Calculated properties

HSE06 gives tetragonal ZnAlBO$_4$ (I$\bar{4}$) ((001)-plane biaxial strain: +1.6%, cell clamped out of plane) a calculated electronic band gap of 5.8 eV.

optB86b-vdW gives D019 MoCo$_3$ a calculated electronic band gap of 0.0 eV.

DD-RSH-CAM gives tetragonal RbKHgSe (I$\bar{4}$m2) a calculated electronic band gap of 3.0 eV.

Experiment gives unstrained CuNbO3 (monoclinic, C2/m) a band gap of 2.0 eV. PBEsol gives monoclinic CuNbO$_3$ (C2/m) (+1% equibiaxial strain in (001)) a calculated electronic band gap of 1.0 eV.

HISS predicts that Ti4CN (I-4m2) has a calculated electronic band gap of 0.0 eV.

r2SCAN+rVV10 predicts that tetragonal Ba$_2$MnZn$_2$As$_2$O$_2$ (I4/mmm) (+0.5% equibiaxial strain in (001)) has a calculated electronic band gap of 0.0 eV.

GW (G₀W₀@PBE) predicts that tetragonal B$_3$N$_2$P (I$\bar{4}$m2) has a calculated electronic band gap of 2.2 eV.

sX-LDA predicts that tetragonal BaSrTe$_2$ (P4/mmm) has a calculated electronic band gap of 2.0 eV.

HSE12s gives tetragonal ErSeF (P4/nmm) a calculated electronic band gap of 0.0 eV.

GW (G₀W₀@r2SCAN) gives monoclinic MgCd$_2$ZnSe$_4$ (Pm) (pressure: 1 GPa) a calculated electronic band gap of 2.4 eV.

mBEEF predicts that NiMgZn5 (P4/mmm) (on the lattice of NiAgZn5) has a calculated electronic band gap of 0.0 eV.

HSE06 predicts that rhombohedral Sc$_2$SbAsO$_6$ (R3m) (+0.8% equibiaxial strain in (10$\bar{1}$0)) has a calculated electronic band gap of 5.2 eV.

As measured, unstrained RuGe (B20 cubic, P213) has a band gap of 0.15 eV (ceramic, electrical resistivity). optB88-vdW predicts that B20 RuGe (P2$_1$3) (+1.5% equibiaxial strain in (111)) (remark: doubtful: the gap is so narrow that the bands may be crossed or inverted) has a calculated electronic band gap of 0.1 eV.

HSE06 predicts that orthorhombic Cu$_3$Zn$_2$Al (Cmmm) (constrained to the Au$_3$Zn$_2$Al lattice) has a calculated electronic band gap of 0.0 eV.

HSE06 gives LuTiNO2 (I212121) a calculated electronic band gap of 2.5 eV.

PBEsol gives Nb5Ag (Cmmm) (+1.5% uniaxial strain along [100]) a calculated electronic band gap of 0.0 eV.

HSE06 gives rhombohedral NiSnO$_3$ (R3c) (remark: not the ground state) a calculated electronic band gap of 2.7 eV.

LDA gives Sc4GaN5 (Immm) a calculated electronic band gap of 0.3 eV.

HSE12s+SOC predicts that SrNiCu2 (R-3m) has a calculated electronic band gap of 0.0 eV.

GW (G₀W₀@r2SCAN) predicts that monoclinic CdSnS$_2$ (C2/m) ((001)-plane biaxial strain: +2.4%, cell clamped out of plane) has a calculated electronic band gap of 0.4 eV.

evGW0@r2SCAN predicts that trigonal Cd$_5$HgS$_5$Se (P3m1) has a calculated electronic band gap of 1.1 eV.

B1WC gives trigonal Sn$_4$Ge$_2$SeTe$_5$ (P3m1) a calculated electronic band gap of 0.6 eV.

HSE06 predicts that tetragonal PbNb$_2$GaSb$_2$ (P$\bar{4}$m2) has a calculated electronic band gap of 0.0 eV.

PBEsol+D3(BJ)-ATM predicts that cubic KTaF$_6$ (Fm$\bar{3}$m) has a calculated electronic band gap of 6.6 eV.

In the lab, Zn0.75Mg0.25S (alloy, P63mc) shows a band gap of 3.95 eV (film, 300 K, optical transmission). B1WC predicts that rhombohedral MgZn$_3$S$_4$ (R3m) has a calculated electronic band gap of 3.3 eV.

DSH gives monoclinic Sr$_2$SnPbO$_6$ (Cm) a calculated electronic band gap of 4.0 eV.

HSE06 predicts that trigonal Nb$_2$Ru (P$\bar{3}$m1) (pressure: 8 GPa) has a calculated electronic band gap of 0.0 eV.

HSE06 predicts that triclinic In$_2$LuAlSe$_5$S (P1) has a calculated electronic band gap of 1.6 eV.

HSE03 predicts that tetragonal HfAsP (P4/nmm) has a calculated electronic band gap of 0.0 eV.

HSE06 predicts that tetragonal AlInSe$_2$ (P4/mmm) has a calculated electronic band gap of 0.0 eV.

HSE06 gives rhombohedral Ni$_5$Pb (R32) a calculated electronic band gap of 0.0 eV.

Measurements on GaP0.2As0.8 (alloy, F-43m) find a band gap of 1.67 eV (polycrystal, 1e+17 carriers per cm³, 300 K, direct, electroreflectance). PBE0 gives Ga5PAs4 (I-4) (on the lattice of In5PAs4) a calculated electronic band gap of 0.4 eV.